Calculated properties

1. NiSnF6 (R-3): MACE-MPA-0 (machine-learned potential) atomic volume 13.8 Å^3/atom [experiment: volume = 13.18 Å³/atom (diffraction)]